crystal; symmetry; system; experiment; method; remark; result
B19 WIr; Pmma; -1.5% biaxial strain in the (100) plane; WIr (Pmma): a = 4.452, b = 2.76, c = 4.811 Å (on the paper's own axes); r2SCAN; -; "lattice constant a 4.498 Å; lattice constant b 2.725 Å; lattice constant c 4.754 Å; density 21.43 g/cm³; mean distance to the nearest neighbour 2.724 Å; shortest distance from Ir to its first shell of neighbours 2.724 Å"
monoclinic AlCdGeN₃; P2₁, #4; -; -; HSE06; -; highest zone-centre vibration of the computed cell 828.2 cm⁻¹
Ta3CN2; Amm2; -; -; PBEsol; -; computed band gap 0.00 eV
GaAl2BN4; I-42m; at 6 GPa; -; HSE06; -; computed smallest direct gap 4.387 eV
trigonal HfO₆Pb₂; P3̄1m, #162; -; -; MACE-MPA-0+D3(BJ) (machine-learned potential); -; volume 13.5 Å³ per atom
monoclinic AgCNS; -; -; -; GAM; -; computed smallest direct gap 3.030 eV
chalcopyrite CuGaSe2; I-42d; +1% biaxial strain in the (100) plane, other dimensions held; unstrained CuGaSe2 (chalcopyrite, I-42d): band gap 1.68 eV (300 K); PBEsol; doubtful: the gap is so narrow that the bands may be crossed or inverted; computed band gap 0.04 eV
rhombohedral Al₂AsIn₃Sb₄; R3m, #160; biaxially strained by -2% in the (101̄0) plane; -; HSE06; -; computed band gap 0.23 eV
trigonal As₃Ga₂In₂Sb; P3m1, #156; under an applied pressure of 0.5 GPa; -; r2SCAN; -; "lattice constant a 4.215 Å; lattice constant c 14.02 Å; density 5.509 g/cm³; mean distance to the nearest neighbour 2.547 Å; shortest distance from In to its first shell of neighbours 2.607 Å; longest distance from In to its first shell of neighbours 2.811 Å"
trigonal C₃SiTiV; P3m1, #156; strained +2.4% in shear between [112̄0] and [11̄00]; -; r2SCAN; -; lowest optical phonon at the zone centre (negative if imaginary) 106.8 cm⁻¹
orthorhombic B₄Mo₂Ti; Immm, #71; -; -; HSE06; -; density of states within about 0.2 eV of the Fermi level 0.280 states/eV per atom
rhombohedral Co₃GeNiSi₃; R3, #146; -; -; PET-OMat-S (machine-learned potential); -; lowest optical phonon at the zone centre (negative if imaginary) 156.5 cm⁻¹
orthorhombic Mo₅Sc; Cmmm, #65; -; -; LDA; -; density of states within about 0.2 eV of the Fermi level 0.590 states/eV per atom
triclinic AlCdGaSe₃Te; P1, #1; biaxially strained by +3% in the (100) plane; -; PBEsol; -; static dielectric constant 10.8
FrRuF6; R-3m; -; -; optB86b-vdW; -; net magnetic moment 0.38 μB per atom
cubic PdPtTiY; F4̄3m, #216; cell parameters taken from YScPtPd; -; HSE06; -; "density of states within about 0.2 eV of the Fermi level 0.771 states/eV per atom; mean Fermi velocity 4.103 10⁵ m/s"